Computed values

Formula, Symmetry, System, Theory, Remark, Result, expt.
SiO2, P6422, +0.5% uniaxial strain along [11-20], r2SCAN meta-GGA, -, c 5.530 Å; volumetric mass density 2.429 g cm⁻³; avg. NN distance rNN 1.609 Å; minimum first-shell distance around Si 1.609 Å; longest Si–X distance (X = first-shell neighbor) 1.610 Å; mean transverse strain ε_trans -0.162 %, "unstrained SiO2 (β-quartz, P6222): a = 4.999, c = 5.459 Å, density 2.533 g/cm³ (high-temperature phase)"
tetragonal SnInAg6, "P4/mmm, #123", -1% biaxial strain in the (100) plane, DFT (PBE), -, c 8.442 Å; volumetric mass density 9.562 g cm⁻³; avg. NN distance rNN 2.972 Å; minimum first-shell distance around In 2.965 Å; longest In–X distance (X = first-shell neighbor) 3.010 Å; (100) out-of-plane strain 1.576 %, -
tetragonal TlCu2Se2, "I4/mmm, #139", -1.2% biaxial strain in the (100) plane, DFT (PBEsol), -, c 13.96 Å; volumetric mass density 8.157 g cm⁻³; avg. NN distance rNN 2.606 Å; minimum first-shell distance around Tl 3.309 Å; longest Tl–X distance (X = first-shell neighbor) 3.309 Å; (100) out-of-plane strain 1.039 %, "unstrained TlCu2Se2 (I4/mmm): a = 3.857, c = 14.038 Å"
Fe5Ni, R-3m, +0.8% biaxial strain in the (11-20) plane, DFT (PBE), -, c 19.13 Å; volumetric mass density 6.767 g cm⁻³; avg. NN distance rNN 2.372 Å; minimum first-shell distance around Ni 2.377 Å; longest Ni–X distance (X = first-shell neighbor) 2.393 Å; (11-20) out-of-plane strain -1.293 %, -
tetragonal MoTaN, "P4/nmm, #129", -1.6% uniaxial strain along [100], DFT (PBE), -, c 7.873 Å; volumetric mass density 12.96 g cm⁻³; avg. NN distance rNN 2.195 Å; minimum first-shell distance around N 2.193 Å; longest N–X distance (X = first-shell neighbor) 2.279 Å; mean transverse strain ε_trans 0.446 %, "unstrained MoTaN (P4/nmm): a = 3.081, c = 7.8 Å (diffraction)"
BrF3, Cmc21, -, PBE+D3(BJ), -, c 6.025 Å; volumetric mass density 3.349 g cm⁻³; avg. NN distance rNN 1.877 Å; minimum first-shell distance around F 1.806 Å; longest F–X distance (X = first-shell neighbor) 2.143 Å, "a = 5.315, b = 7.305, c = 6.624 Å (diffraction, on the paper's own axes)"
hexagonal ScI3O9, "P63, #173", -, DFT (PBEsol), doubtful, c 5.101 Å, -
tetragonal PdCoFe, "I4mm, #107", -, DFT (PBEsol), doubtful, c 9.965 Å, -
trigonal Ag4In2Cl5Br, "P3m1, #156", +2% biaxial strain in the (10-10) plane, DFT (PBE), -, c 24.01 Å; volumetric mass density 3.870 g cm⁻³; avg. NN distance rNN 2.721 Å; minimum first-shell distance around Ag 2.600 Å; longest Ag–X distance (X = first-shell neighbor) 2.733 Å; (10-10) out-of-plane strain -2.728 %, -
tetragonal TiHfSr2O6, "P4/mmm, #123", -1% biaxial strain in the (100) plane, DFT (PBEsol), -, c 3.978 Å; volumetric mass density 6.550 g cm⁻³; avg. NN distance rNN 2.124 Å; minimum first-shell distance around Hf 1.989 Å; longest Hf–X distance (X = first-shell neighbor) 2.044 Å; (100) out-of-plane strain 0.682 %, -
tetragonal PtSr2TeO6, "I4/m, #87", -1.5% biaxial strain in the (100) plane, DFT (PBE), -, c 8.245 Å; volumetric mass density 7.201 g cm⁻³; avg. NN distance rNN 2.170 Å; minimum first-shell distance around Pt 2.059 Å; longest Pt–X distance (X = first-shell neighbor) 2.070 Å; (100) out-of-plane strain 1.662 %, -
tetragonal ordered HgS0.8Te0.2, "I-4m2, #119", +1% biaxial strain in the (100) plane, r2SCAN meta-GGA, -, c 30.28 Å; volumetric mass density 7.420 g cm⁻³; avg. NN distance rNN 2.615 Å; minimum first-shell distance around S 2.588 Å; longest S–X distance (X = first-shell neighbor) 2.603 Å; (100) out-of-plane strain -1.041 %, -
Ga4N3P, P3m1, -1.5% biaxial strain in the (10-10) plane, DFT (PBE), -, c 11.04 Å; volumetric mass density 5.407 g cm⁻³; avg. NN distance rNN 2.000 Å; minimum first-shell distance around P 2.221 Å; longest P–X distance (X = first-shell neighbor) 2.351 Å; (10-10) out-of-plane strain 0.989 %, -
AuAlS2, P4/mmm, +1% biaxial strain in the (010) plane, rev-vdW-DF2, -, c 5.167 Å; volumetric mass density 6.769 g cm⁻³; avg. NN distance rNN 2.584 Å; minimum first-shell distance around Au 2.584 Å; longest Au–X distance (X = first-shell neighbor) 2.615 Å; (010) out-of-plane strain -0.997 %, -
hexagonal WSiC2, "P63mc, #186", -3.6% biaxial strain in the (10-10) plane, DFT (PBE), -, c 10.88 Å; volumetric mass density 8.677 g cm⁻³; avg. NN distance rNN 1.903 Å; minimum first-shell distance around Si 1.857 Å; longest Si–X distance (X = first-shell neighbor) 1.901 Å; (10-10) out-of-plane strain 3.064 %, -
tetragonal Ga3As2Sb, "I-4m2, #119", -, DFT (PBEsol), doubtful, c 17.44 Å, -
rhombohedral Co3Rh, "R-3m, #166", -, DFT (PBEsol), doubtful, c 24.39 Å, -
trigonal V4TaHfN6, "P3m1, #156", -2.4% biaxial strain in the (10-10) plane, r2SCAN meta-GGA, -, c 14.28 Å; volumetric mass density 9.489 g cm⁻³; avg. NN distance rNN 2.063 Å; minimum first-shell distance around V 1.969 Å; longest V–X distance (X = first-shell neighbor) 2.377 Å; (10-10) out-of-plane strain 4.690 %, -
hexagonal Zr5HfN6, "P-6m2, #187", +3.6% biaxial strain in the (10-10) plane, r2SCAN meta-GGA, -, c 17.03 Å; volumetric mass density 7.879 g cm⁻³; avg. NN distance rNN 2.274 Å; minimum first-shell distance around Hf 2.249 Å; longest Hf–X distance (X = first-shell neighbor) 2.334 Å; (10-10) out-of-plane strain -1.815 %, -
TiMoCoAl5, P4/mmm, +0.5% uniaxial strain along [100], DFT (PBE), -, c 8.380 Å; volumetric mass density 4.766 g cm⁻³; avg. NN distance rNN 2.649 Å; minimum first-shell distance around Mo 2.649 Å; longest Mo–X distance (X = first-shell neighbor) 2.867 Å; mean transverse strain ε_trans -0.202 %, -
tetragonal LaSi2NbO8, "I-4m2, #119", +0.8% biaxial strain in the (100) plane, DFT (PBEsol), -, c 6.034 Å; volumetric mass density 4.826 g cm⁻³; avg. NN distance rNN 1.748 Å; minimum first-shell distance around Si 1.640 Å; longest Si–X distance (X = first-shell neighbor) 1.667 Å; (100) out-of-plane strain -0.405 %, -
CuAu-I Al0.5Ga0.5As, -, -1% uniaxial strain along [100], DFT-LDA, -, c 5.634 Å; volumetric mass density 4.653 g cm⁻³; avg. NN distance rNN 2.423 Å; minimum first-shell distance around As 2.423 Å; longest As–X distance (X = first-shell neighbor) 2.430 Å; mean transverse strain ε_trans 0.243 %, -
hausmannite (Mn3O4), -, -1% biaxial strain in the (100) plane, DFT (PBEsol), not the ground state, c 9.266 Å; volumetric mass density 4.969 g cm⁻³; avg. NN distance rNN 1.939 Å; minimum first-shell distance around O 1.927 Å; longest O–X distance (X = first-shell neighbor) 1.998 Å; (100) out-of-plane strain 0.686 %, "unstrained Mn3O4 (I41/amd): density 4.86 g/cm³ (298 K); unstrained Mn3O4 (hausmannite, I41/amd): a = 5.76, c = 9.41 Å"
tetragonal RuSnSr2O6, "I4/m, #87", -, DFT (PBEsol), doubtful, c 8.099 Å; avg. NN distance at the Sn site (6 neighbors) 2.052 Å, -
CuIn2GeO6, P-6m2, at 16 GPa, DFT (PBE), -, c 11.35 Å; volumetric mass density 6.868 g cm⁻³; avg. NN distance rNN 1.929 Å, -
trigonal Se, "P3121, #152", -, r2SCAN+D3(BJ), -, c 5.022 Å; volumetric mass density 4.857 g cm⁻³; avg. NN distance rNN 2.384 Å; minimum first-shell distance around Se 2.384 Å; longest Se–X distance (X = first-shell neighbor) 2.384 Å, "a = 4.3, c = 4.89 Å (diffraction), density 4.82 g/cm³ (hexagonal-rhombohedral (grey, metallic))"
tetragonal BiAgCs2Br6, "P4/mmm, #123", +4.5% uniaxial strain along [100], DFT (PBEsol), -, c 11.28 Å; volumetric mass density 4.776 g cm⁻³; avg. NN distance rNN 2.985 Å; minimum first-shell distance around Ag 2.786 Å; longest Ag–X distance (X = first-shell neighbor) 2.937 Å; mean transverse strain ε_trans -0.957 %, -
In3GaN2As2, P-4m2, -1% biaxial strain in the (100) plane, DFT (PBEsol), -, c 21.74 Å; volumetric mass density 6.230 g cm⁻³; avg. NN distance rNN 2.262 Å; minimum first-shell distance around N 2.095 Å; longest N–X distance (X = first-shell neighbor) 2.225 Å; (100) out-of-plane strain 1.271 %, -
tetragonal ordered GaP0.4As0.6, "I-4m2, #119", -1% uniaxial strain along [100], DFT (PBE), -, c 28.34 Å; volumetric mass density 4.710 g cm⁻³; avg. NN distance rNN 2.432 Å; minimum first-shell distance around Ga 2.400 Å; longest Ga–X distance (X = first-shell neighbor) 2.471 Å; mean transverse strain ε_trans 0.211 %, -
tetragonal NaO4I, "I41/a, #88", +1.2% uniaxial strain along [110], DFT-LDA, -, c 11.32 Å; volumetric mass density 4.597 g cm⁻³; avg. NN distance rNN 1.888 Å; minimum first-shell distance around I 1.782 Å; longest I–X distance (X = first-shell neighbor) 1.784 Å; mean transverse strain ε_trans -0.328 %, "unstrained NaO4I (H0_4 type, I41/a): a = 5.33, c = 11.95 Å; unstrained NaO4I (H0_4, tetragonal, I41/a): density 4.174 g/cm³"
trigonal MoNbS3Se, "P3m1, #156", +2.4% biaxial strain in the (10-10) plane, rev-vdW-DF2, -, c 12.62 Å; volumetric mass density 5.063 g cm⁻³; avg. NN distance rNN 2.460 Å; minimum first-shell distance around Se 2.537 Å; longest Se–X distance (X = first-shell neighbor) 2.559 Å; (10-10) out-of-plane strain -0.842 %, -
SiGe, R-3m, -1% biaxial strain in the (11-20) plane, DFT (PBEsol), -, c 18.99 Å; volumetric mass density 3.992 g cm⁻³; avg. NN distance rNN 2.356 Å; minimum first-shell distance around Si 2.330 Å; longest Si–X distance (X = first-shell neighbor) 2.392 Å; (11-20) out-of-plane strain 0.504 %, -